DFT results

NbNBr2 (space group P21/m, monoclinic) | r²SCAN+rVV10 | formation energy -1.03 eV atom⁻¹
CsVWO6 (space group Cm, monoclinic) | r²SCAN | formation energy -2.42 eV atom⁻¹
Rb4MgP2 (space group R-3m, rhombohedral) | r²SCAN+rVV10 | formation energy -0.43 eV atom⁻¹
CsSrI3 (space group Cmcm, orthorhombic) | r²SCAN+rVV10 | formation energy -1.91 eV atom⁻¹
Ti5Ru7Sb3 (space group R3m, rhombohedral) | r²SCAN | formation energy -0.65 eV atom⁻¹
Sr3ThAuAs3 (space group Pm-3m, cubic) | r²SCAN | formation energy -1.31 eV atom⁻¹
NaPb3S4 (space group Pm-3m, cubic) | r²SCAN | formation energy -0.72 eV atom⁻¹
LiAlF4 (space group C2/c) | r²SCAN | formation energy -3.64 eV atom⁻¹
Rb3SbCl6 (space group Fm-3m, cubic) | r²SCAN+rVV10 | formation energy -1.76 eV atom⁻¹
CaLuPd2 (space group P4/mmm, tetragonal) | r²SCAN | formation energy -0.83 eV atom⁻¹
BaCd2TlBi (space group Cmcm, orthorhombic), spin-restricted | r²SCAN | formation energy -0.41 eV atom⁻¹
rutile TiO2 (space group P42/mnm, tetragonal) | GGA-PBEsol | formation energy -3.11 eV atom⁻¹ [measured: formation enthalpy = -944.75 kJ/mol (rutile, 298.15 K, oxygen combustion calorimetry)]
Ag3TeI (space group Pmm2, orthorhombic) | r²SCAN+rVV10 | formation energy -0.05 eV atom⁻¹
RbCdBr3 (space group Pnma) | r²SCAN+rVV10 | formation energy -1.46 eV atom⁻¹ [measured: formation enthalpy = -727 kJ/mol (by solution calorimetry)]
PbI2 (space group Pn-3m, cubic) | r²SCAN+rVV10 | formation energy -0.43 eV atom⁻¹ [measured: PbI2 (P-3m1): formation enthalpy = -175.5 kJ/mol (standard enthalpy quoted from a thermochemical table)]
Ag3O (space group P6322, hexagonal) | r²SCAN | formation energy -0.04 eV atom⁻¹